- Pt (Fm-3m), nonmagnetic calculation: r2SCAN+rVV10 average volume per atom 15.1 A^3/atom; vs observed: Pt (Fm-3m): volume 15.09 Å³/atom (diffraction)
- BeSiSr(0001) (P63/mmc): r2SCAN surface energy σ 1.18 J/m^2
- ZnTe, doped with 10^15 cm⁻³ Li, grown at 930 °C with anion share 1: HSE (33% exact exchange) defect and phase energies in mass action supersaturation of the dopant -1.50 eV
- epsilon-FeSi (P213): r2SCAN (remark: the magnetic order is undecided) largest site-resolved magnetic moment 1.20 μB, saturation magnetization 0.56 T, absolute spin polarisation at the Fermi level 82 %; vs observed: FeSi (phase not stated): saturation moment per atom 0.1 μB (5 K, disordered alloy, per Fe atom, magnetisation measurements)
- NbNiSi2Ti (Cm): r2SCAN average volume per atom 14.4 A^3/atom
- GaNiY2 (Amm2): r2SCAN formation energy -0.51 eV atom⁻¹
- ilmenite-type MgO3Sn (R-3): r2SCAN+rVV10 highest hole effective mass in any crystal direction 3.20 m0, energy separation to the next band at the valence band maximum 0.17 eV, minimum energy separation to the next conduction band for states near the CBM 3.20 eV, minimum splitting between the top two valence bands near the VBM 0.01 eV
- B11 AuTi (P4/nmm): r2SCAN+rVV10 net magnetic moment μ 0.00 Bohr magnetons per atom